Computed values

As measured, Si3N4 (P31c) at ambient pressure has a volume of 10.49 Å³/atom (diffraction). PET-MAD-S 1.6 (machine-learned potential) gives alpha-Si3N4 (at 3 GPa) a volume of 10.3 Å³/atom. rSCAN gives rhombohedral B2AsN [R3m] a volume of 9.7 Å³/atom.